With r²SCANh, we obtain for Mg<sub>5</sub>S<sub>4</sub>Se (I4/m, #87) a net magnetization of 0.00 μB/atom.
Calculations on PS<sub>4</sub>TlZn (I222, #23) with r²SCAN+rVV10 yield a net magnetization of 0.00 μB/atom.
Calculations on As<sub>3</sub>Ca<sub>3</sub>In (Pnma, #62) with r2SCAN yield a net magnetization of 0.00 μB/atom.
As measured, Cr2O4Si (Fddd) has a volume of 10.89 Å³/atom (diffraction). Calculations on Cr<sub>2</sub>O<sub>4</sub>Si (Fddd, #70) with r²SCAN+U+rVV10 yield a cell volume per atom of 10.8 Å3/atom.
When KN2Ta (Pbca) is measured, the band gap is 2.5 eV (powder, diffuse reflectance). With HSE06, we obtain for KN<sub>2</sub>Ta (I-42d, #122) a calculated direct band gap of 3.68 eV.
Calculations on F<sub>3</sub>KLi<sub>2</sub> (Immm, #71) with r2SCAN yield a D<sub>calc</sub> of 2.68 g/cm^3, a formation energy ΔE<sub>cp</sub> relative to the most competing phases of 10 meV/atom and an E<sub>coh</sub> of 4.19 eV/atom.
With r2SCAN, we obtain for Rh<sub>2</sub>Si<sub>2</sub>Y (I4/mmm, #139) a net magnetization of 0.00 μB/atom.
Calculations on BeF<sub>4</sub>Pb (P2<sub>1</sub>/m, #11) with r²SCAN+rVV10 yield a net magnetization of 0.00 μB/atom.
Calculations on AsBa<sub>2</sub>F (P4/nmm, #129) with r²SCAN+rVV10 yield a net magnetization of 0.00 μB/atom.
Calculations on Mn<sub>4</sub>O<sub>26</sub>Pd<sub>9</sub> (C2/m, #12) with r²SCAN+U yield a cell volume per atom of 10.5 Å3/atom.
Calculations on Os<sub>3</sub>V (Pm-3m, #221) with PBE yield a shear modulus of 179 GPa and a Young's modulus (Y) of 456 GPa.
Calculations on CuCo2Mn3O8 (P-1) with r2SCAN yield a formation energy per atom of -1.64 eV/atom.
With r²SCAN+rVV10, we obtain for GeReF8 (Amm2) a cell volume per atom of 12.0 Å3/atom.
Calculations on TaCrSi (Pnma) (no spin) with r2SCAN yield a K<sub>0</sub> of 236 GPa.
Measurements on F3KMn (cubic perovskite, Pm-3m) find a density of 3.409 g/cm³ (298 K, X-ray density). With r2SCAN, we obtain for tetragonal perovskite F<sub>3</sub>KMn (I4/mcm, #140) a D<sub>calc</sub> of 3.45 g/cm^3, a formation energy ΔE<sub>cp</sub> relative to the most competing phases of -23 meV/atom and an E<sub>coh</sub> of 4.34 eV/atom.
Calculations on O<sub>2</sub>TiZr<sub>5</sub> (Pmmm, #47) with r2SCAN yield a cell volume per atom of 17.1 Å3/atom.